Calculated properties

Calculations on Mg2PtGa (space group F-43m) with SevenNet-0 (machine-learned potential) yield a softest optical mode frequency at q = 0 (negative if unstable) of 78.91 cm⁻¹.
Calculations on HgZnMgTe3 (space group Imm2) with PET-OMat-S (machine-learned potential) yield a formation energy per atom of -0.49 eV per atom.
Calculations on ZnCd3Te2Se2 (space group Pm) with HSE06@PBE yield a computed Eg^dir of 1.168 eV.
In the lab, unstrained Nd2O3 (trigonal A-type, P-3m1) shows an ordered moment of 1.87 μB (ceramic, for Nd, 0.28 K, neutron powder diffraction). Calculations on Nd2O3 (space group P-3m1) (+1.5% biaxial strain in the (0001) plane) with LAK yield a largest on-site spin moment of 2.720 μB.
With PET-MAD-S 1.6 (machine-learned potential), we obtain for Sc2PBr (space group P4/mmm) (at p = 8 GPa) a V/N of 17.2 A^3/atom.
Calculations on MnMg7As4 (space group P-42m) (at p = 1 GPa) with DFT (PBEsol) yield a density of states within about 0.4 eV of the Fermi energy of 0.500 states/eV per atom, a spin polarisation in the vicinity of the Fermi level of -29.08 % and a largest on-site spin moment of 3.150 μB.
With DFT (PBEsol), we obtain for HfTiNb2N4 (space group P2/m) a V/N of 10.4 A^3/atom.
With PET-OMAD-S (machine-learned potential), we obtain for Hf2Ti2CN3 (space group Pmm2) (-1.5% biaxial strain in the (010) plane) an elastic strain energy of 9.799 meV per atom and an average in-plane normal stress (+ tensile, − compressive) of -10.23 GPa.